DFT results

With DFT (LDA), we obtain for Mn4SnSe8 in R-3m (spins ferromagnetic) a density of states within about 0.4 eV of the Fermi level of 0.672 states/eV per atom, a spin polarisation near the Fermi level of -2.03 % and a largest spin moment on one atom of 3.740 μB. Calculations on monoclinic Ga4AlSb5 in Cm ((11-20) in-plane biaxial strain of -1.6%) with DFT-PBEsol yield a volume of 28.1 Å³ per atom. Calculations on PbRhF6 in R-3m with PBEsol+SOC yield a theoretical band gap of 0.00 eV. With DFT-r2SCAN, we obtain for monoclinic Ba2YZrO6 in C2/m (10 GPa) (remark: doubtful: the average over energy may be far from the value at the Fermi level itself, and can even change the other way) a density of states within about 0.2 eV of the Fermi level of 1.045 states/eV per atom. With WC, we obtain for Na2PtS2 in Immm (+1.6% uniaxial strain along [010]) a hole mass (harmonic mean over directions) of 1.125 m_e. With DFT-HSE06, we obtain for triclinic Pb4Cd2O4BrCl3 in P1 ((010) plane strained biaxially by +1.5%, remaining dimensions unchanged) a theoretical smallest direct gap of 3.440 eV and a hole mass (harmonic mean over directions) of 1.472 m_e. Calculations on HfSiSe in P4/nmm (+2% biaxial strain in the (100) plane) with DFT-r2SCAN yield a lattice constant c of 8.499 Å, a density of 8.537 g/cm³, a mean distance to the nearest neighbour of 2.692 Å, a shortest distance from Si to its first shell of neighbours of 2.557 Å, a longest distance from Si to its first shell of neighbours of 2.793 Å and a strain normal to the (100) plane of -1.383 %. Measurements on unstrained HfSiSe (tetragonal, P4/nmm) find a = 3.63, c = 8.32 Å and a density of 8.65 g/cm³ (X-ray density). With DFT (LDA), we obtain for rhombohedral CBrN in R3m a hole mass (harmonic mean over directions) of 1.324 m_e. Calculations on CrSCl in Pmmn (+1% biaxial strain in the (001) plane, other dimensions held) with rev-vdW-DF2 yield a mean distance to the nearest neighbour of 2.370 Å, a shortest distance from Cl to its first shell of neighbours of 2.367 Å and a longest distance from Cl to its first shell of neighbours of 2.367 Å. With r2SCANh, we obtain for monoclinic W3Se3S2Te in Cm (shear strain of +2.25% between the [100] and [010] directions) an onset of strong absorption (10 per μm) of 2.384 eV, a reflectance at 589 nm of 35.75 %, a refractive index at 589 nm of 3.974, an extinction coefficient at 589 nm of 0.018, a refractive index at 193 nm of 2.319 and an extinction coefficient at 193 nm of 2.473. Calculations on hexagonal Zr6RuGa2 in P-62m with OFR2 yield a density of states within about 0.2 eV of the Fermi level of 1.007 states/eV per atom. Calculations on tetragonal ZrMoSi in I4/mmm with DFT-r2SCAN yield a bulk modulus of 174 GPa. Calculations on C5H4Br2OS2 in C2/c (at 3 GPa) with r2SCAN+D3(BJ) yield a lattice constant a of 14.30 Å, a lattice constant b of 7.667 Å, a lattice constant c of 6.781 Å, a density of 2.817 g/cm³, a mean distance to the nearest neighbour of 1.361 Å and a shortest distance from S to its first shell of neighbours of 1.728 Å. Measurements on C5H4Br2OS2 (C2/c) find a = 14.903, b = 7.88, c = 7.401 Å (single crystal, 100 K, single-crystal diffraction, on the paper's own axes). Calculations on orthorhombic Li2InBS4 in Aem2 with DFT-PBEsol yield a density of 2.984 g/cm³, a mean distance to the nearest neighbour of 2.100 Å, a lattice constant a of 7.844 Å, a lattice constant b of 7.875 Å and a lattice constant c of 9.649 Å. Calculations on orthorhombic MoCo5 in Cmmm (in the FeCo5 lattice) with DFT (LDA) yield a density of states within about 0.2 eV of the Fermi level of 1.472 states/eV per atom, a spin polarisation near the Fermi level of -10.41 % and a largest spin moment on one atom of 0.889 μB. Calculations on Co2AuCu2In in P3m1 (at 8 GPa) with DFT (LDA) yield a net magnetic moment of 0.28 μB per atom.